DFT results

With WC, we obtain for AlB₂ in #191 a cell volume per atom of 8.6 A^3/atom. Calculations on HfTaO₄ in #115 with SevenNet-0 (machine-learned potential) yield a cell volume per atom of 11.1 A^3/atom. With MACE-MPA-0 (machine-learned potential), we obtain for ordered W₀.₂₅Mo₀.₇₅ in #166 a cell volume per atom of 15.8 A^3/atom. Calculations on CdI2-type MgI2 in P-3m1 with optB88-vdW yield a cell volume per atom of 35.2 A^3/atom. In the lab, it shows a volume of 34.18 Å³/atom (150 K, diffraction).